{"formula": "Zr2Sn3S5Se5", "sg": "P3m1", "case": "neutral vacancy on the Zr sublattice (next to 6 S), 45-atom simulation cell", "xc": "HLE16", "computed maximum bandgap in the neighbourhood of the Fermi energy [eV]": 0.397, "computed highest occupied to lowest unoccupied eigenvalue gap [eV]": 0.397}
{"formula": "LaNbO4", "sg": "I4_1/a", "case": "As-for-Nb substitution, 1 out of 10", "measured": "LaNbO4 (C2/c): optical gap 4.35 eV (from a fit that allows for excitons, at an unstated temperature, by diffuse reflectance, on a powder)", "xc": "DFT-HSE06", "computed maximum bandgap in the neighbourhood of the Fermi energy [eV]": 5.902, "computed highest occupied to lowest unoccupied eigenvalue gap [eV]": 5.902}
{"formula": "Sn3O4", "sg": "P2_1/c", "case": "Cd-for-Sn substitution (6-fold site), 1 out of 12", "measured": "Sn3O4 (P21/c): band gap 2.61 eV (nanostructure, diffuse reflectance)", "xc": "DFT-HSE06", "computed maximum bandgap in the neighbourhood of the Fermi energy [eV]": 1.627, "computed highest occupied to lowest unoccupied eigenvalue gap [eV]": 0.000}
{"formula": "tetragonal SrTiO3", "sg": "I4/mcm", "measured": "band gap 3.26 eV (perovskite, single crystal, 3 K, optical absorption)", "xc": "DFT (LDA)", "computed maximum bandgap in the neighbourhood of the Fermi energy [eV]": 1.887, "computed highest occupied to lowest unoccupied eigenvalue gap [eV]": 1.887}
{"formula": "TlSbO3", "sg": "R-3", "case": "F-for-O substitution, 1 out of 18", "xc": "r²SCANh", "remark": "doubtful", "computed maximum bandgap in the neighbourhood of the Fermi energy [eV]": 1.591}
{"formula": "CaIrO3-type MgGeO3", "measured": "MgGeO3 (Pbca): optical gap 5.68 eV (polycrystal, 295 K, diffuse reflectance)", "xc": "SCAN+rVV10", "computed maximum bandgap in the neighbourhood of the Fermi energy [eV]": 3.373, "computed highest occupied to lowest unoccupied eigenvalue gap [eV]": 3.373}
{"formula": "In5Al2Sb7", "sg": "Cm", "xc": "DFT-HSE06", "computed maximum bandgap in the neighbourhood of the Fermi energy [eV]": 0.708, "computed highest occupied to lowest unoccupied eigenvalue gap [eV]": 0.708}
{"formula": "tetragonal BaTiO3", "sg": "P4mm", "case": "Hf substituting for Ti, 1 in 8", "measured": "BaTiO3 (P4mm): band gap 3.3 eV (n-type)", "xc": "DFT-r2SCAN", "computed maximum bandgap in the neighbourhood of the Fermi energy [eV]": 2.360, "computed highest occupied to lowest unoccupied eigenvalue gap [eV]": 2.360}
{"formula": "LiCaGaF6", "sg": "P312", "case": "neutral O interstitial, 27-atom cell", "xc": "HISS", "computed maximum bandgap in the neighbourhood of the Fermi energy [eV]": 8.554, "computed highest occupied to lowest unoccupied eigenvalue gap [eV]": 8.554}
{"formula": "chalcopyrite CuBSe2", "case": "Ge-for-Cu substitution, 1 out of 10", "xc": "RS-DDH", "computed maximum bandgap in the neighbourhood of the Fermi energy [eV]": 0.840, "computed highest occupied to lowest unoccupied eigenvalue gap [eV]": 0.339, "net spin magnetic moment per cell [Bohr magnetons]": 0.998, "maximum local spin moment [Bohr magnetons]": 0.236}
{"formula": "KVS2O8", "sg": "C2/m", "case": "neutral H interstitial, 36-atom cell", "xc": "DFT-HSE06", "computed maximum bandgap in the neighbourhood of the Fermi energy [eV]": 1.285, "computed highest occupied to lowest unoccupied eigenvalue gap [eV]": 0.179, "net spin magnetic moment per cell [Bohr magnetons]": 7, "maximum local spin moment [Bohr magnetons]": 2.104}
{"formula": "InAl3AsSb3", "sg": "Amm2", "case": "neutral As-on-In antisite, 32-atom cell", "xc": "DFT-HSE06", "computed maximum bandgap in the neighbourhood of the Fermi energy [eV]": 0.829, "computed highest occupied to lowest unoccupied eigenvalue gap [eV]": 0.829}
{"formula": "W2SnS4Se2", "case": "neutral Sn antisite on the Se site (8-fold site) in a sheet, 27-atom simulation cell", "xc": "DFT (LDA)", "computed maximum bandgap in the neighbourhood of the Fermi energy [eV]": 0.209, "computed highest occupied to lowest unoccupied eigenvalue gap [eV]": 0.209}
{"formula": "Ga3AlN4", "sg": "Fmm2", "case": "neutral Al-on-Ga antisite (site 1 of 3), 32-atom cell", "measured": "Al0.25Ga0.75N (alloy, amorphous): optical gap 4.1 eV (film, from transmission cutoff near 300 nm, UV-visible transmission)", "xc": "DD-RSH-CAM", "computed maximum bandgap in the neighbourhood of the Fermi energy [eV]": 4.314, "computed highest occupied to lowest unoccupied eigenvalue gap [eV]": 4.314}
{"formula": "In3GaPAs3", "sg": "P1", "case": "neutral vacancy on the In sublattice (next to 2 As and 2 P), 32-atom simulation cell", "xc": "DFT-HSE06", "computed maximum bandgap in the neighbourhood of the Fermi energy [eV]": 0.764, "computed highest occupied to lowest unoccupied eigenvalue gap [eV]": 0.000}
{"formula": "LiFePO4", "sg": "Cmcm", "xc": "DFT-HSE06", "remark": "doubtful", "computed maximum bandgap in the neighbourhood of the Fermi energy [eV]": 3.307}
{"formula": "SrPb2O2Cl2", "sg": "C2/m", "case": "neutral Pb vacancy, 28-atom cell", "xc": "rev-vdW-DF2", "computed maximum bandgap in the neighbourhood of the Fermi energy [eV]": 1.761, "computed highest occupied to lowest unoccupied eigenvalue gap [eV]": 0.816}
{"formula": "Sc3GaN4", "sg": "Cmmm", "case": "neutral vacancy on the N sublattice (next to 1 Ga and 5 Sc), 32-atom simulation cell", "xc": "DFT-r2SCAN", "computed maximum bandgap in the neighbourhood of the Fermi energy [eV]": 0.456, "computed highest occupied to lowest unoccupied eigenvalue gap [eV]": 0.000}
{"formula": "Zr3SnO8", "sg": "P-43m", "case": "Hf-for-Zr substitution, 1 out of 12", "xc": "LMBJ", "computed maximum bandgap in the neighbourhood of the Fermi energy [eV]": 5.353, "computed highest occupied to lowest unoccupied eigenvalue gap [eV]": 5.353}
{"formula": "BeAs2", "sg": "C2/c", "case": "Sb-for-As substitution (site 2 of 5), 1 out of 16", "xc": "DFT-r2SCAN", "computed maximum bandgap in the neighbourhood of the Fermi energy [eV]": 0.568, "computed highest occupied to lowest unoccupied eigenvalue gap [eV]": 0.568}
{"formula": "YWB4", "sg": "Pbam", "case": "Sr-for-Y substitution, 1 out of 8", "xc": "DFT-HSE06", "computed maximum bandgap in the neighbourhood of the Fermi energy [eV]": 0.229, "computed highest occupied to lowest unoccupied eigenvalue gap [eV]": 0.000}
{"formula": "Ca4NAsTe", "sg": "Cmcm", "xc": "DFT-HSE06", "computed maximum bandgap in the neighbourhood of the Fermi energy [eV]": 1.526, "computed highest occupied to lowest unoccupied eigenvalue gap [eV]": 1.526}
{"formula": "GaSI", "sg": "Pmn2_1", "case": "neutral vacancy on the S sublattice, 36-atom simulation cell", "xc": "M06-SX", "remark": "doubtful", "computed maximum bandgap in the neighbourhood of the Fermi energy [eV]": 0.962}
{"formula": "InN", "sg": "F-43m", "case": "Ni-for-In substitution, 1 out of 16", "measured": "undoped InN (zincblende, F-43m): band gap 0.61 eV (direct)", "xc": "PBE0", "computed maximum bandgap in the neighbourhood of the Fermi energy [eV]": 1.245, "computed highest occupied to lowest unoccupied eigenvalue gap [eV]": 1.245, "net spin magnetic moment per cell [Bohr magnetons]": 3, "maximum local spin moment [Bohr magnetons]": 1.884}
{"formula": "Ag2Ga2SSe3", "sg": "C2", "case": "Ge-for-Ga substitution, 1 out of 8", "xc": "DFT-HSE06", "computed maximum bandgap in the neighbourhood of the Fermi energy [eV]": 0.981, "computed highest occupied to lowest unoccupied eigenvalue gap [eV]": 0.000}
{"formula": "KCdN3O6", "sg": "R3", "case": "Sr-for-K substitution, 1 out of 4", "xc": "DD-RSH-CAM", "computed maximum bandgap in the neighbourhood of the Fermi energy [eV]": 4.442, "computed highest occupied to lowest unoccupied eigenvalue gap [eV]": 1.514, "net spin magnetic moment per cell [Bohr magnetons]": 1, "maximum local spin moment [Bohr magnetons]": 0.135}
{"formula": "Ge6S3SeTe2", "sg": "Pm", "case": "neutral vacancy on the Te sublattice (site 2 of 2), 24-atom simulation cell", "xc": "HSEsol", "computed maximum bandgap in the neighbourhood of the Fermi energy [eV]": 0.496, "computed highest occupied to lowest unoccupied eigenvalue gap [eV]": 0.496}
{"formula": "Sb4Te3", "sg": "R-3m", "case": "Bi-for-Sb substitution (6-fold site), 1 out of 28", "xc": "DFT-HSE06", "remark": "doubtful", "computed maximum bandgap in the neighbourhood of the Fermi energy [eV]": 0.280, "computed highest occupied to lowest unoccupied eigenvalue gap [eV]": 0.280}
{"formula": "Sr3ScRhO6", "sg": "R-3c", "case": "Ag-for-Sr substitution, 1 out of 12", "xc": "DFT-PBEsol", "computed maximum bandgap in the neighbourhood of the Fermi energy [eV]": 2.109, "computed highest occupied to lowest unoccupied eigenvalue gap [eV]": 0.000}
{"formula": "BeB2C2", "sg": "Pmmn", "case": "neutral C vacancy (site 2 of 3), 40-atom cell", "xc": "DFT-HSE06", "computed maximum bandgap in the neighbourhood of the Fermi energy [eV]": 0.621, "computed highest occupied to lowest unoccupied eigenvalue gap [eV]": 0.000}
{"formula": "melilite-type Sr2MnGe2OS6", "case": "In-for-Ge substitution, 1 out of 8", "measured": "undoped Sr2MnGe2OS6 (tetragonal, P-421m): band gap 3.2 eV", "xc": "DFT-HSE06", "remark": "not the ground state; doubtful: the k-mesh, or the interpolation on it, may be too coarse", "computed maximum bandgap in the neighbourhood of the Fermi energy [eV]": 2.571}
{"formula": "Rb5AgO2Te", "sg": "P4/mmm", "case": "Zn-for-Ag substitution, 1 out of 4", "xc": "DD-PBE0", "computed maximum bandgap in the neighbourhood of the Fermi energy [eV]": 2.101, "net spin magnetic moment per cell [Bohr magnetons]": 1, "maximum local spin moment [Bohr magnetons]": 0.032}